First-principles data

Task: estimate the r2SCAN result for niobium tin carbide in R-3m.
Answer: cell volume per atom 16.5 Å³/atom

Q: What does optB86b-vdW give for Sr3BeIn8I32 in P1?
A: The cell volume per atom is 44.1 Å³/atom.

Q: What does r2SCAN give for TiNb5C3 in P31m?
A: The cell volume per atom is 13.9 Å³/atom.

Q: What does r²SCAN+rVV10 give for YInO2 in R-3m?
A: The cell volume per atom is 16.4 Å³/atom.

Q: What does r2SCAN give for Na7Mg8Au7HfSn3Sb2O28 in P1?
A: The cell volume per atom is 12.2 Å³/atom.

Task: estimate the r2SCAN result for Sr15Co2Sc2Ti6O35 in P-1.
Answer: cell volume per atom 13.0 Å³/atom

Q: What does r²SCAN+rVV10 give for Tb7As3Se6 in P-31m?
A: The cell volume per atom is 27.2 Å³/atom.

Q: What does r2SCAN give for Cd6Zn(SH)S6Cl in Pmn21?
A: The cell volume per atom is 24.0 Å³/atom.

Task: estimate the r2SCAN result for Zr2SiAsS2 in P-4m2.
Answer: cell volume per atom 17.6 Å³/atom

Task: estimate the r²SCAN+rVV10 result for alpha-MoO3 in Pnma.
Answer: cell volume per atom 11.9 Å³/atom
Experiment gives it a volume of 12.69 Å³/atom (diffraction).

Task: estimate the r2SCAN result for ReN in P-6m2.
Answer: cell volume per atom 9.9 Å³/atom

Q: What does r²SCAN+rVV10 give for LuAcSe3 in Pnma?
A: The cell volume per atom is 28.5 Å³/atom.